1. HfNb2CN2 (C2): PBEsol volume 11.0 A^3/atom
2. ZnAl (R-3m): PW91 (remark: doubtful: it relaxed to a cell whose proportions differ from the given one's by over 8%) volume 15.9 A^3/atom
3. BiSbTe3 (R3m): PET-OMat-S+D3(BJ) (machine-learned potential) volume 32.9 A^3/atom
4. ordered Mg0.75Zn0.25O (Pm-3m), at p = 10 GPa: SevenNet-0 (machine-learned potential) volume 9.2 A^3/atom
5. Ba3Ni2WO9 (P63/mmc): PBE+U volume 13.6 A^3/atom
6. ordered Cs2Hg0.5Cd0.5Te (R-3m), +2% (0001) biaxial strain: PBE volume 49.1 A^3/atom
7. ordered In0.25Sc0.5Al0.25N (P2/m): PBEsol volume 11.0 A^3/atom
8. ordered Si0.5Ge0.5 (Pmma): Tersoff (force field) volume 21.3 A^3/atom
9. ordered In0.75Al0.25As (P3m1): PBE volume 28.0 A^3/atom
10. ordered Cd0.5Hg0.5Se (P3m1): PBEsol volume 28.6 A^3/atom
11. TiRu3Al2 (P-3m1): PBE volume 13.9 A^3/atom
12. SrScCuS3 (Cmcm): BLYP volume 21.7 A^3/atom
13. Pd3Ru2PtSi3 (Amm2), +2% (001) biaxial strain: MACE-MPA-0 (machine-learned potential) volume 14.4 A^3/atom
14. rock-salt ScN (Fm-3m): LDA volume 10.9 A^3/atom; vs measured: volume 10.94 Å³/atom (diffraction)
15. W3ReSSe7 (P3m1): GFN1-xTB (tight binding) (remark: doubtful: it relaxed to a cell whose proportions differ from the given one's by over 8%) volume 18.7 A^3/atom
16. Zr3GeO8 (P2/m): PBE volume 12.3 A^3/atom; vs measured: Zr3GeO8 (I-42m): volume 10.91 Å³/atom (diffraction)
17. ordered Hg0.5Zn0.5Se0.5Te0.5 (R3m), uniaxial [0001] strain of -1%: PW91 volume 29.2 A^3/atom
18. ZrWO5 (I4mm): PBEsol volume 19.3 A^3/atom
19. Sn2GeS3 (P-3m1): PET-OMat-S (machine-learned potential) volume 23.3 A^3/atom
20. ordered In0.875Al0.125N (Pm), +1% (001) biaxial strain: PET-OMAD-S (machine-learned potential) volume 15.0 A^3/atom
21. zinc-blende HfC (F-43m): SevenNet-0 (machine-learned potential) volume 16.0 A^3/atom
22. Li3Au (Fm-3m): PBE volume 15.5 A^3/atom; vs measured: volume 15.64 Å³/atom (diffraction)
23. Ag2PbSnTe4 (I-4): PBEsol volume 35.6 A^3/atom
24. TiNbCo6 (P4/mmm), -0.75% (001) biaxial strain: r2SCAN volume 11.3 A^3/atom
25. Y2GaIn2As (Amm2): LDA volume 21.7 A^3/atom
26. MoFeB8 (C2/m), uniaxial [010] strain of -1.5%: MACE-MPA-0 (machine-learned potential) volume 7.8 A^3/atom
27. KRbCo2O3 (R-3m): PBEsol (remark: not the ground state) volume 23.0 A^3/atom
28. Al2CoNi (P4/mmm): LDA volume 11.2 A^3/atom
29. beta-Fe2PO5, +2% (001) biaxial strain: MACE-MPA-0 (machine-learned potential) volume 11.9 A^3/atom; vs measured: unstrained Fe2PO5 (I41/amd): volume 11.13 Å³/atom (17 K, diffraction)
30. Al3InP4 (P-43m), -0.5% biaxial strain in the (001) plane: PBEsol volume 21.5 A^3/atom
31. kagome LuMn6Sn6: LDA volume 16.3 A^3/atom
32. Mg2AsCl (R3m), +2.25% uniaxial strain along [0001]: PBE volume 27.8 A^3/atom